First-principles data

compound & space group & case & method & result & expt. \\
\hline
Sr2GaNbN4 & P4mm & - & PBEsol & theoretical density 5.505 g/cm³; average distance from each atom to its closest neighbor 2.081 Å; unit-cell parameter a 3.892 Å; c-axis lattice parameter 7.845 Å; avg. 1NN shell distance (Nb site) 1.867 Å & - \\
hexagonal Ga$_{2}$SeS & P$\bar{6}$m2, hexagonal & ε_[1$\bar{1}$00] = -2%, uniaxial & revPBE+D3(BJ) & hole eff. mass (directional harmonic avg.) 0.336 m₀ & - \\
HfZrGe2O8 & I-4m2 & - & PBE & electron effective mass 0.49 m₀ & - \\
orthorhombic Ag$_{5}$InSn$_{2}$ & Pmm2, orthorhombic & +2.4% (010) biaxial strain & r²SCAN & volume 20 Å³ per atom & - \\
WC-type vanadium nitride & P$\bar{6}$m2, hexagonal & - & PET-MAD-S 1.6 (machine-learned potential) & total energy with respect to the NaCl-type structure -216.4 meV per atom & - \\
monoclinic chromium(II) iodide & P2$_{1}$, monoclinic & +3% (010) biaxial strain & r2SCAN+D3(BJ) & largest local spin magnetic moment μ$_{spin}$ 3.829 μ_B; E$_{strained}$ − E$_{unstrained}$ 9.455 meV per atom; ⟨σ$_{∥}$⟩ (tension positive) 1.468 GPa & unstrained CrI2 (Cmc21): ordered moment = 2.95 μB (for Cr, 8 K, time-of-flight neutron powder diffraction) \\
rhombohedral CaHgF$_{2}$I$_{2}$ & R$\bar{3}$m, rhombohedral & - & PET-MAD-S 1.6+D3(BJ) (machine-learned potential) & elastic stiffness c11 29.75 GPa; elastic stiffness c12 7.69 GPa; elastic stiffness c13 3.53 GPa; elastic stiffness c33 44.83 GPa; elastic stiffness c44 -9.29 GPa & - \\
orthorhombic GdSO$_{4}$F & Pnma, orthorhombic & - & PBE+U & net magnetic moment μ 1.0 Bohr magnetons per atom & - \\